Computed values

1. rock-salt SnS: r2SCAN atomic volume 24.5 Å^3/atom; vs observed: volume = 24.39 Å³/atom (diffraction)
2. rhombohedral TiBeCTe in R3m: PET-MAD-S 1.6 (machine-learned potential) heat of formation 0.22 eV atom⁻¹
3. monoclinic GaTe in C2/m, sheet, 2 layers: optB88-vdW electron affinity (EA) 3.55 eV
4. tetragonal CuO in P4<sub>2</sub>/mmc, (101) slab, film 10.3 angstroms in thickness: PET-MAD-S 1.6 (machine-learned potential) surface energy per unit area 0.81 J m⁻²
5. hexagonal SnNaP in P6<sub>3</sub>mc, (11-20) slab, film 3.9 angstroms in thickness: r2SCAN surface energy per unit area 0.53 J m⁻²
6. HfZr2N4 in Imma: revPBE heat of formation -1.67 eV atom⁻¹
7. rhombohedral ZnCdO<sub>2</sub> in R3m: HSE06 computed energy band gap 1.36 eV
8. tetragonal BP in I-4m2, point defect Ge<sub>B</sub>, +1.5% biaxial strain in the (001) plane, 1/16 doping: r2SCAN computed widest band gap in the vicinity of the Fermi level 0.961 eV, computed E<sub>gap</sub> (HOMO-LUMO) 0.000 eV; vs observed: undoped BP (F-43m): band gap = 2.1 eV
9. Ge3Si5 in Cmm2, neutral Si-on-Ge antisite (next to 1 Ge and 3 Si), 32-atom cell: r2SCAN average outward displacement of the defect's nearest neighbors -0.036 Å, maximum atomic displacement in the host lattice 0.037 Å
10. rhombohedral ZnMgSe<sub>2</sub> in R-3m, point defect Va<sub>Zn</sub><sup>0</sup>, 28-site supercell, all Δμ = 0 relative to the elemental phases: PBE formation enthalpy 2.00 eV
11. 3C-AlN, (110) slab, film 15.5 angstroms in thickness: PBE electron affinity (EA) 2.78 eV; vs observed: AlN (phase not stated): electron affinity = 1.9 eV (clean surface, approximate)
12. WNb<sub>3</sub>Te<sub>6</sub>S<sub>2</sub>, 2D sheet: r2SCAN+rVV10 density of states within about 0.4 eV of the Fermi energy 0.481 states/eV per atom
13. TlNi<sub>2</sub>S<sub>2</sub>, thin (101)-oriented layer, thickness ≈ 7 Å, Te substituted for the outermost S: r2SCAN workfunction 4.41 eV
14. rutile VO<sub>2</sub>, (100) slab, film 4.5 angstroms in thickness: r2SCAN total magnetic moment per atom 0.33 μB/atom
15. monoclinic Si<sub>6</sub>C<sub>5</sub>Ge in Cm, point defect S<sub>C</sub> (site 3 of 5), 1/15 substitution: PBE+D3 (remark: doubtful: it includes the strain energy of another functional's geometry) energy of substitution 0.94 eV
16. orthorhombic Lu<sub>2</sub>SO<sub>2</sub> in Ima2: PBEsol (remark: doubtful: the cell and its end members may not have kept one structure) Lu<sub>2</sub>S<sub>3</sub>–Lu<sub>2</sub>O<sub>3</sub> mixing energy (R-3c endmembers as reference) 33.15 meV per atom
17. Pt2Mo-type VNi2 in Immm, (100) surface, 3.7 Å film: PBEsol surface energy per unit area 2.96 J m⁻²
18. orthorhombic PdCo<sub>4</sub> in Immm, (010) slab, film 3.5 angstroms in thickness: MACE-MPA-0 (machine-learned potential) surface energy per unit area 2.21 J m⁻²
19. 3R-MoS<sub>2</sub>: LDA computed energy band gap 0.81 eV
20. rhombohedral InScO<sub>3</sub> in R-3, (11-20) slab, film 10.7 angstroms in thickness: r2SCAN computed energy band gap 2.81 eV
21. PbMgSeTe in R3m, neutral Te vacancy, 28-atom cell, from the pure elements: PW91 formation enthalpy 1.67 eV
22. tetragonal RuZrCaSrO<sub>6</sub> in I-4: SevenNet-0 (machine-learned potential) (remark: doubtful: the cell and its end members may not have kept one structure) Sr<sub>2</sub>ZrRuO<sub>6</sub>–Ca<sub>2</sub>ZrRuO<sub>6</sub> mixing energy (I4/m endmembers as reference) 1.636 meV per atom
23. tetragonal Ni<sub>6</sub>PtFe in P4/mmm, point defect Ag<sub>Pt</sub>, 1/4 substitution: PBE unit cell dimension a 3.612 Å, c 7.182 Å, mean distance between the dopant and its 12 nearest neighbours 2.611 Å, change in cell volume per atom 0.341 %
24. Ge2HfSi3N8 in Pm: PBEsol (remark: doubtful) harmonic average of the effective mass of holes over crystal directions 1.404 m_0
25. NiAl7 in I4/mmm: r2SCAN density of states within about 0.4 eV of the Fermi energy 0.325 states/eV per atom
26. monoclinic ZrHfI<sub>8</sub> in P2: PET-MAD-S 1.6+D3(BJ) (machine-learned potential) bulk modulus K 12 GPa
27. orthorhombic Ge<sub>2</sub>SSe in Pmn2<sub>1</sub>, point defect Ge<sub>i</sub><sup>0</sup>, 32 atoms/cell: PBEsol computed widest band gap in the vicinity of the Fermi level 0.221 eV, computed E<sub>gap</sub> (HOMO-LUMO) 0.221 eV; vs observed: undoped Ge2SSe (alloy, Pnma): band gap = 1.38 eV (polarised absorption and photoreflectance)
28. thortveitite-type Cd<sub>2</sub>As<sub>2</sub>O<sub>7</sub>, (110) slab, film 5.6 angstroms in thickness: HSE06@PBE ionization potential 8.82 eV
29. tetragonal Sc<sub>2</sub>PBr<sub>3</sub> in P4/mmm: r2SCAN (remark: doubtful: it includes the strain energy of another functional's geometry) heat of formation -1.57 eV atom⁻¹
30. orthorhombic Cu<sub>2</sub>SrO<sub>3</sub> in Pmmn, (100) slab, film 6.0 angstroms in thickness: MACE-MPA-0 (machine-learned potential) (remark: doubtful) surface energy per unit area 0.78 J m⁻²
31. orthorhombic MoW<sub>4</sub>N<sub>5</sub> in Amm2, point defect S<sub>N</sub> (site 3 of 5), 10% S-doped: r2SCAN density of states within about 0.4 eV of the Fermi energy 0.459 states/eV per atom
32. monoclinic PbSnGe<sub>2</sub> in Pm: r2SCAN density of states within about 0.4 eV of the Fermi energy 0.173 states/eV per atom, maximum zone-centre vibrational frequency of the computational cell 245.5 cm-1